DFT results

chalcopyrite silver selenogallate (space group No. 122) by HSEsol -> volume per atom 24.1 Å³/atom; vs experiment: volume 24.42 Å³/atom (diffraction)
monoclinic PZT 60/40 (space group No. 8) by HSE06 -> computed direct band gap 3.86 eV
rhombohedral NaSr3NbO6 (sodium strontium niobium oxide) (space group No. 167) by r²SCAN+rVV10 -> volume per atom 14.4 Å³/atom
TbNi2Ir3 (space group P6/mmm), (20-21) surface, no spin by r2SCAN -> vacuum work function 4.36 eV
orthorhombic Zn2PtO4 (zinc platinum oxide) (space group No. 74), (101) face by r²SCAN+rVV10 -> valence band maximum below the vacuum level 4.51 eV
Ti3Sn7O20 (space group Cmmm) by HSE06 -> lattice thermal conductivity along the most conductive direction at 300 K from the Boltzmann transport equation with HSE06 18.36 W m-1 K-1
hexagonal Sc6CoTe2 (scandium cobalt telluride) (space group No. 189), (10-10) face by r2SCAN -> specific surface energy 0.75 J/m²
β-krypton(II) fluoride by HSE06 -> computed direct band gap 5.11 eV
rhombohedral Lu2Y intermetallic (space group No. 166) by r2SCAN -> shear modulus G 30 GPa, tensile modulus 73 GPa
rhombohedral Sc3Zr5N8 (scandium zirconium nitride) (space group No. 166) by linear response in r²SCAN -> electron-phonon coupling strength 0.61
AgZnGaSe3 (space group Cm) by r2SCAN -> lattice thermal conductivity along the most conductive direction at 300 K (BTE, r2SCAN) 2.68 W m-1 K-1
hexagonal TbFe3B2 (terbium iron boride) (space group No. 191) by r²SCAN+DMFT at 600 K with a fixed double counting (remark: 4f levels left out) -> light transmittance τv (metal film, thickness 10 nm, DMFT) 24 %, PM-phase bandgap Eg in the DMFT calculation of optical spectra 0.0 eV, DMFT optical spectral weight below 0.5 eV relative to band theory 95 %, α_DMFT(λ = 5000 nm) 32.1 per μm, reflectance at a wavelength of 5000 nm from dynamical mean-field theory 86 %, DMFT solar absorptance of a flat surface 43 %
Mg2InSbN4 (space group Pc), temperature: 900, bands: hse06, carriers: electrons, doping: 19 by AMSET without the carriers' screening of phonons (r²SCAN's bands fitted to HSE06's, with spin-orbit coupling) -> AMSET electron drift mobility at T = 900 K 58 cm²/(V s), AMSET electron mobility along the second-best axis at 900 K 57 cm²/(V s), Fröhlich scattering fraction for electrons in the impurity-free crystal at 900 K 93 %, polar optical phonon scattering rate of electrons in the pure crystal at 900 K 118.3 per ps, μe (n = 10¹⁹ cm⁻³, 900 K, AMSET) 45 cm²/(V s), electron conductivity σn at 900 K (10¹⁹ electrons/cm³, AMSET) 72 S/cm
ZB indium monophosphide by a model fitted to full electron-phonon transport (PBEsol, on bands fitted to HSE06's, with spin-orbit coupling) -> optimised power factor S²σ for hole doping (directional mean, model calibrated on full matrix elements) 24 μW/(cm K²)
DySnO3Cl (space group C2/m) by r²SCAN+rVV10 -> B0 96 GPa
triclinic LiCo8O16 (lithium cobalt oxide) (space group No. 2) by Boltzmann equation in r²SCAN+U+rVV10 -> mean fractional linewidth ⟨Γ/ω⟩ at T = 300 K from the r2SCAN+U phonon Boltzmann equation 0.77 %